DFT results

crystal & symmetry & system & theory & remark & result & measured \\
\hline
rhombohedral ordered In$_{0.2}$Ga$_{0.2}$Al$_{0.6}$N & R3m, no. 160 & - & LDA & - & ΔE$_f$ -1.18 eV/atom & - \\
SrLaAuSTe2 & Cmcm & -1.6% biaxial strain in the (001) plane & r2SCAN & - & first-shell Au bond distance (max.) 2.758 angstrom; ε$_{zz}$ (z normal to the (001) plane) 1.085 % & - \\
tetragonal argentic oxide & - & - & PET-OMAD-S (machine-learned potential) & - & cell volume per atom 13.2 Å³/atom & volume 13.31 Å³/atom (diffraction) \\
orthorhombic ordered Cs$_{0.25}$Rb$_{0.75}$Br$_{0.75}$I$_{0.25}$ & Amm2, no. 38 & - & r2SCAN+D3(BJ)-ATM & doubtful: it includes the strain energy of another functional's geometry & energy relative to the composition-weighted average of Rb$_4$Br$_3$I and Cs$_4$Br$_3$I in their Cmmm forms 6.784 meV per atom & - \\
tetragonal AlNbRh$_2$ & P4/mmm, no. 123 & - & HSE06 & - & elastic stiffness coefficient c$_{13}$ 164.7 GPa; elastic stiffness coefficient c$_{33}$ 376.5 GPa; elastic stiffness coefficient c$_{44}$ 128.2 GPa; polycrystalline Poisson's ratio ν (Hill average) 0.288; aggregate compressional wave velocity V$_P$ 6.409 km s⁻¹; polycrystalline transverse sound velocity 3.494 km s⁻¹ & - \\
tetragonal Nb$_2$S & P4/nmm, no. 129 & - & r2SCAN+rVV10 & - & density of states within about 0.2 eV of the Fermi energy 0.610 states/eV per atom & - \\
BiInSb2S6 & Cm & - & RS-DDH+SOC & - & calculated VBM–CBM gap 1.05 eV & - \\
cubic magnesium monosulfide & F$\bar{4}$3m, no. 216 & - & AFQMC & - & compression modulus 62 GPa & MgS (Fm-3m): bulk modulus 78.9 GPa \\
Sr4GeSn & R-3m & - & LDA & - & compression modulus 31 GPa & - \\
Heusler HfPd2Sn & Fm-3m & on the lattice of TiPd2Sn & HSE06 & - & density of states within about 0.2 eV of the Fermi energy 0.271 states/eV per atom; Fermi velocity averaged over the Fermi surface 7.074 10⁵ m/s & - \\
trigonal Hf$_2$Se$_6$Ti & P$\bar{3}$m1, no. 164 & constrained to the Hf$_2$TiS$_6$ lattice & HSE06+D3(BJ) & - & calculated VBM–CBM gap 0.00 eV & - \\
rhombohedral scandium orthoaluminate & R32, no. 155 & - & PBEsol & - & wavenumber of the lowest-lying optical phonon at the Brillouin zone centre (negative if imaginary) 206.6 1/cm; orientationally averaged electronic relative permittivity ε$_r$,∞ 4.144; lattice thermal conductivity (κ$_{xx}$ + κ$_{yy}$ + κ$_{zz}$)/3 at 300 K 10.13 W/mK; lattice thermal conductivity κ$_⊥$ (normal to c) at 300 K 10.54 W/mK; κ$_L$ along the c axis at 300 K 9.302 W/mK; direction-averaged lattice contribution to the thermal conductivity at 300 K with every element isotopically pure 10.13 W/mK & - \\
tetragonal ordered Cs$_{0.25}$K$_{0.75}$H & I4/mmm, no. 139 & at 4.5 GPa & r2SCAN+D3(BJ) & without LO-TO splitting & highest optical phonon frequency at Γ 931 1/cm & - \\
monoclinic PSrZn & C2/m, no. 12 & constrained to the CaZnP lattice & PBEsol & without LO-TO splitting & highest optical phonon frequency at Γ 318 1/cm & - \\
orthorhombic dimagnesium tricarbide & Pnnm, no. 58 & -3.6% biaxial strain parallel to (001) & LDA & - & total (electronic + ionic) dielectric constant 10.1 & - \\
hexagonal S$_4$WZr & P$\bar{6}$m2, no. 187 & - & GFN1-xTB (tight binding) & doubtful: it relaxed to a cell whose proportions differ from the given one's by over 8% & wavenumber of the lowest-lying optical phonon at the Brillouin zone centre (negative if imaginary) 23.69 1/cm & - \\